Calculated properties

CsH2PO3 (space group P21/c) was studied in HSE06, where its computed minimum direct energy gap equals 7.90 eV and its computed E_gap with SO coupling equals 7.89 eV. BaMn2AsN2 (space group P-1) was studied in HSE06, where its computed minimum direct energy gap equals 0.62 eV. Bi2CdO6 (space group P321) was studied in HSE06, where its computed minimum direct energy gap equals 0.96 eV, its computed E_gap with SO coupling equals 0.93 eV and its computed direct gap Eg,dir with spin-orbit coupling included equals 0.99 eV. Ag2PbGeS4 (space group Ama2) was studied in HSE06, where its computed minimum direct energy gap equals 2.33 eV, its computed E_gap with SO coupling equals 1.85 eV and its computed direct gap Eg,dir with spin-orbit coupling included equals 1.92 eV. In experiments on Ag2PbGeS4 (Ama2), the band gap is 1.68 eV (orthorhombic). RbAgPuBr6 (space group P-31c) was studied in HSE06, where its computed minimum direct energy gap equals 1.46 eV. BaNbO2N (space group P4mm) was studied in HSE06, where its computed minimum direct energy gap equals 3.07 eV and its computed E_gap with SO coupling equals 2.72 eV. In experiments on BaNbO2N (alloy, Pm-3m), the band gap is 1.8 eV (optical absorption edge). Within HSE06, Ca2H3Cl (space group P-3m1) is found to have a computed minimum direct energy gap of 2.71 eV and a computed E_gap with SO coupling of 2.56 eV. Within HSE06, SrCu2(SeO3)2Cl2 (space group P21) is found to have a computed minimum direct energy gap of 3.62 eV. Within HSE06, AsS (space group Pbcn) is found to have a computed minimum direct energy gap of 1.21 eV and a computed E_gap with SO coupling of 1.20 eV. Experiment gives AsS (realgar, P21/c) a band gap of 2.5 eV. Within HSE06, Ba2AcMoO6 (space group P21/c) is found to have a computed minimum direct energy gap of 1.38 eV. Within r²SCAN+rVV10, C9H11N3O3S2 (space group P-1) is found to have a computed minimum direct energy gap of 3.44 eV. Within HSE06, LiBaGaSb2 (space group I-4m2) is found to have a computed minimum direct energy gap of 0.34 eV, a computed E_gap with SO coupling of 0.17 eV and a computed direct gap Eg,dir with spin-orbit coupling included of 0.18 eV. Within HSE06, Na2SrPaS4 (space group I-4m2) is found to have a computed minimum direct energy gap of 2.06 eV. Within GW (G0W0 from r²SCAN), CaMg5Sb4 (space group P-3m1) is found to have a computed minimum direct energy gap of 2.21 eV, a quasiparticle weight at the valence band maximum of 0.77, a quasiparticle residue at the bottom of the conduction band of 0.78, a computed E_gap with SO coupling of 1.04 eV and a computed direct gap Eg,dir with spin-orbit coupling included of 2.16 eV. Within HSE06, In2S5 (space group C2/c) is found to have a computed minimum direct energy gap of 1.92 eV and a computed E_gap with SO coupling of 1.92 eV. Within HSE06, C18H18N2O8 (space group P-1) is found to have a computed minimum direct energy gap of 4.06 eV and a computed E_gap with SO coupling of 4.06 eV. CaAuScTe3 (space group Cmcm) was studied in r²SCAN+rVV10, where its computed minimum direct energy gap equals 0.54 eV and its computed E_gap with SO coupling equals 0.29 eV. KAg2SbS3 (space group P-1) was studied in HSE06, where its computed minimum direct energy gap equals 2.61 eV, its computed E_gap with SO coupling equals 2.57 eV and its computed direct gap Eg,dir with spin-orbit coupling included equals 2.59 eV. Within HSE06, KNa2ZnF5 (space group Immm) is found to have a computed minimum direct energy gap of 7.15 eV and a computed E_gap with SO coupling of 6.85 eV. Within HSE06, KGaH4 (space group P42/nmc) is found to have a computed minimum direct energy gap of 5.70 eV and a computed E_gap with SO coupling of 5.63 eV. Sr2BiAlS5 (space group Cmc21) was studied in HSE06, where its computed minimum direct energy gap equals 2.98 eV, its computed E_gap with SO coupling equals 2.25 eV and its computed direct gap Eg,dir with spin-orbit coupling included equals 2.42 eV. Within r2SCAN, PbCu2F6 (space group C2/m) is found to have a computed minimum direct energy gap of 1.48 eV and a computed E_gap with SO coupling of 1.41 eV. Li4CrTaO6 (space group C2) was studied in HSE06, where its computed minimum direct energy gap equals 4.87 eV and its computed E_gap with SO coupling equals 4.83 eV. Er5Mo2O12 (space group C2) was studied in HSE06 (remark: 4f levels left out), where its computed minimum direct energy gap equals 1.51 eV.